{"compound": "cubic K2O6RuTa", "space_group": "Fm-3m, cubic", "method": "r2SCAN+rVV10", "E_f [eV atom⁻¹]": -2.21}
{"compound": "orthorhombic CrOsP", "space_group": "Pnma, orthorhombic", "method": "r²SCAN", "E_f [eV atom⁻¹]": -0.44}
{"compound": "K2SrSnI6", "space_group": "R3", "method": "r²SCAN", "E_f [eV atom⁻¹]": -1.42}
{"compound": "rhombohedral dibismuth tritelluride", "space_group": "R-3m, rhombohedral", "method": "r2SCAN+D4", "E_f [eV atom⁻¹]": -0.26, "measured": "formation enthalpy -79.1 kJ/mol (at 298 K, by electromotive force measurements)"}
{"compound": "orthorhombic GeO6SiTi", "space_group": "I2_12_12_1, orthorhombic", "method": "HSE", "E_f [eV atom⁻¹]": -2.53}
{"compound": "orthorhombic HfSe4Zn2", "space_group": "Cccm, orthorhombic", "method": "r2SCAN+rVV10", "E_f [eV atom⁻¹]": -0.84}
{"compound": "tetragonal KO6Os2", "space_group": "P4/mmm, tetragonal", "method": "GGA-PBE", "E_f [eV atom⁻¹]": -1.13}
{"compound": "hexagonal AsHgRb", "space_group": "P6_3/mmc, hexagonal", "method": "r²SCAN", "E_f [eV atom⁻¹]": -0.45}
{"compound": "monoclinic CoF6Sb", "space_group": "P2, monoclinic", "method": "r2SCAN+U", "E_f [eV atom⁻¹]": -2.30}
{"compound": "orthorhombic Cl2FV", "space_group": "Fddd, orthorhombic", "method": "r²SCAN", "E_f [eV atom⁻¹]": -2.15}
{"compound": "orthorhombic Au3IrZn4", "space_group": "Pmm2, orthorhombic", "method": "r²SCAN", "E_f [eV atom⁻¹]": -0.22}
{"compound": "hexagonal Dy2Tl", "space_group": "P6_3/mmc, hexagonal", "method": "GGA-PBE", "E_f [eV atom⁻¹]": -0.27}